Simulation summary

rhombohedral VTi5ZrN7 [#160] by r²SCAN => mean atomic volume 9.7 Å³/atom
monoclinic Mo4Ru6CoNi [#8], +1.5% uniaxial deformation along [001] by r²SCAN => electronic density of states near the Fermi level (within about 0.4 eV) 0.998 states/eV per atom, strain energy per atom 2.735 meV per atom, uniaxial normal stress (compression negative) 4.342 GPa
Ge3AsO4F3 [R3], at 8 GPa by MACE-MPA-0 (machine-learned potential) => mean atomic volume 13.7 Å³/atom
trigonal V2Pt2Se5Te3 [#156], at the lattice parameters of Ta2Pt2Se5Te3 by rVV10 => net magnetic moment μ 0.20 Bohr magnetons per atom
monoclinic Ag7Au [#12] by GGA-PBEsol => formation energy -0.02 eV per atom
carbon dioxide phase I, +3% uniaxial deformation along [110] by r2SCAN+rVV10 => hole effective mass (harmonic mean over directions) 5.141 m_e
orthorhombic Sn2Pb2SeTe3 [#65] by PET-OMAD-S (machine-learned potential) => mean atomic volume 31.1 Å³/atom
orthorhombic UCo2Si2 [#69], biaxial ε∥ = +1%, (001) plane by r²SCAN (remark: doubtful) => mean atomic volume 14.9 Å³/atom
ZnPt4Ni2Pd2 [Imm2] by r²SCAN => density 15.40 g/cc, mean nearest-neighbour (NN) spacing 2.632 Å, lattice constant a 3.857 Å, unit cell dimension b 8.144 Å, lattice parameter c 8.071 Å, avg. NN distance at the Zn site (12 neighbors) 2.683 Å
tetragonal Ga3BP4 [#121], under an applied pressure of 3 GPa by GGA-PBEsol => mean atomic volume 17.1 Å³/atom
NbIr4Al [F-43m] by GGA-PBEsol => electronic density of states near the Fermi level (within about 0.2 eV) 0.874 states/eV per atom
rhombohedral Sn2Mg3S4Se [#160] by r²SCAN => electron effective mass m* 0.76 m_e
monoclinic CsAuTeSe2 [#15] by OFR2 => electron effective mass m* 0.33 m_e
orthorhombic Ti4SnN2 [#63] by PET-OMAD-S (machine-learned potential) => formation energy -1.29 eV per atom
orthorhombic Cs2MgClI3 [#71] by PET-OMat-S (machine-learned potential) => VRH shear modulus G 5.83 GPa, E_VRH 15.17 GPa, Poisson's ratio (Voigt–Reuss–Hill average) 0.300, polycrystalline longitudinal sound velocity 2.295 km s⁻¹, aggregate shear-wave velocity VS 1.227 km s⁻¹, Debye characteristic temperature from elastic data 116.3 K
CoPd2Ni9 [I4/mmm], I4/mmm order with 56% unlike pairs by MACE-MPA-0 (machine-learned potential) => formation energy 0.03 eV per atom
fluorite-type stannic oxide [#225] by GGA-PBEsol (remark: doubtful: two programs disagree under PBEsol) => calculated E_gap 0.20 eV [experiment: SnO2 (P42/mnm): band gap 3.6 eV (0 K)]
orthorhombic Ta2OsIr2NiZn2 [#21], under an applied pressure of 10 GPa by r²SCAN => maximum distance from Zn to its first-shell neighbors 2.939 Å, volumetric strain -3.580 %
rock-salt strontia by optB88-vdW => mean atomic volume 17.2 Å³/atom [experiment: volume 17.01 Å³/atom (diffraction)]
tetragonal BaAu3Si [#129] by r²SCAN => mean atomic volume 22.8 Å³/atom
trigonal Li14Mn2O9 [#147], biaxial ε∥ = +2%, (0001) plane by PBEsol+DMFT => largest screened d-shell local moment in the paramagnetic phase 4.767 μB, highest instantaneous on-site magnetic moment of the d electrons 4.790 μB
trigonal BeHg5Te6 [#156] by rVV10 (remark: doubtful: it includes the strain energy of another functional's geometry) => formation energy -0.01 eV per atom
CuGaSnSe4 [I-4], +2% biaxial strain in the (001) plane by HSE => calculated smallest direct gap 1.618 eV, strain energy per atom 2.523 meV per atom, average in-plane normal stress (+ tensile, − compressive) 0.886 GPa
orthorhombic YAuSnS3 [#63], biaxial ε∥ = +1.5%, (001) plane by SCAN => calculated E_gap 1.13 eV